First-principles data

We ran PBE on GaBSb$_{2}$ (Cm, No. 8) and found that its density of states within about 0.2 eV of the Fermi energy is 0.386 states/eV per atom. We ran rigid-ion Morse (force field) on ilmenite SnMgO$_{3}$ ((0001) biaxial strain, ε = -1%) and found that its volume is 11.3 Å³/atom. We ran PBEsol on NbTaNaKO$_{6}$ (Pmmm, No. 47) ((100) biaxial strain, ε = -1.6%) and found that its lattice constant a is 3.989 Å, its b is 5.520 Å, its c-axis length is 5.522 Å, its density is 5.899 g/cm3, its average nearest-neighbor distance is 2.121 Å and its minimum first-shell coordination distance d$_{min}$ of Ta is 1.955 Å. When Ge$_{3}$N$_{2}$ (R$\bar{3}$m, No. 166) is calculated with PET-MAD-S 1.6 (machine-learned potential) (remark: without LO-TO splitting), the top zone-centre optical mode is 551 cm-1. When AlP2N3 (C2/m) (-0.5% biaxial strain in the (001) plane) is calculated with rev-vdW-DF2, the volume is 12.1 Å³/atom. We ran SevenNet-0 (machine-learned potential) on SiAl5 (C2/m) and found that its E$_{form}$ is 0.06 eV atom⁻¹. When LuRbSe$_{2}$ (R$\bar{3}$m, No. 166) is calculated with SCAN, the calculated band gap E$_{g}$ is 2.41 eV. When MgPtZn (Imma) is calculated with SevenNet-l3i5 (machine-learned potential), the lowest zone-center optical phonon frequency (negative if imaginary) is 36.94 cm-1. We ran LDA on WReS2Se2 (P3m1) and found that its density of states within about 0.2 eV of the Fermi energy is 0.607 states/eV per atom. When Zn$_{2}$CdMg$_{3}$O$_{6}$ (Cm, No. 8) ((001) biaxial strain, ε = -1%) is calculated with PBE, the m$_{e}$* is 0.26 m0. We ran PET-OMat-S (machine-learned potential) on half-Heusler NiYSb and found that its volume is 21.4 Å³/atom. As measured, NiYSb (F-43m) has a volume of 20.96 Å³/atom (diffraction). We ran HSE06 on GeTiO3 (Pm-3m) and found that its calculated smallest valence-to-conduction band gap at the same k-point is 3.178 eV.